First-principles data

compound & space group & case & functional & remark & result & measured \\
\hline
BaCO3 & R32 & - & PBE0 & - & computed band-gap energy 6.9 eV & - \\
Rb2SnGeI6 & P4/mmm & - & PBEsol+D3 & - & formation energy from the elements -1.3 eV per atom & - \\
Pt2Co3Fe3 & Pmmm & under uniaxial strain of +1.5% in the [100] direction & rSCAN & - & density of states N(E) averaged over approximately EF ± 0.2 eV 0.741 states/eV per atom; spin polarization P close to the Fermi level -63.63 %; highest spin magnetic moment among all atomic sites 3.043 μ_B & - \\
AlCl3 & C2/m & -0.75% biaxial strain in the (001) plane & PBE+D3 & - & strain energy Es 0.655 meV atom⁻¹; ⟨σ∥⟩ (tension positive) -0.721 GPa & - \\
TaHfN & P31m & - & PET-OMAD-S (machine-learned potential) & - & second-order elastic constant C44 129.7 GPa; ν (Hill average) 0.271; longitudinal wave velocity of the polycrystalline aggregate 5.039 km/s; S-wave velocity of the polycrystalline material 2.823 km/s; Debye temperature (elastic) 388.5 K & - \\
Cu2O & Pn-3m & - & PBEsol & - & softest optical mode frequency at q = 0 (negative if unstable) 65.73 cm-1 & - \\
CdTe5 & Pmna & +1% uniaxial strain along [010] & PBE+D3(BJ) & - & unit cell dimension a 7.863 Å; cell parameter along the b axis 6.179 Å; c 7.644 Å; crystal density 6.711 g cm⁻³; average nearest-neighbor distance 3.014 Å; shortest Cd–neighbor distance in the first coordination shell 3.075 Å & - \\
Ga2CS & P3m1 & +3% biaxial strain parallel to (0001) & PBE & doubtful & computed direct band gap 0.860 eV & - \\
face-centered cubic Pb & - & - & PBE & - & density of states N(E) averaged over approximately EF ± 0.2 eV 0.519 states/eV per atom; average Fermi velocity 13.58 10⁵ m/s; Drude ħω_p (rms average over x, y and z) 8.944 eV; (ρλ)_avg over directions 8.488 10⁻¹⁶ Ω m² & plasma energy = 7.36 eV (from a Drude fit to permittivity) \\
V3ZrN4 & Pm-3m & lattice fixed to that of Hf3ZrN4 & PBEsol & - & density of states N(E) averaged over approximately EF ± 0.2 eV 1.102 states/eV per atom; spin polarization P close to the Fermi level 62.01 %; shear modulus (VRH average) 73.67 GPa; VRH Young's modulus 170.4 GPa; second-order elastic constant C11 156.4 GPa; second-order elastic constant C12 45.73 GPa & - \\
Sc4Y3N7 & C2/m & - & PET-OMat-S+D3(BJ) (machine-learned potential) & without LO-TO splitting & highest phonon wavenumber at q = 0 (without LO–TO splitting) 625 cm-1 & - \\
PtSi & P63mc & - & PBEsol & - & density of states N(E) averaged over approximately EF ± 0.2 eV 0.318 states/eV per atom; shear modulus (VRH average) 5.64 GPa; VRH Young's modulus 16.63 GPa; relative energy E_rel (reference: Pnma structure) 377.1 meV atom⁻¹ & - \\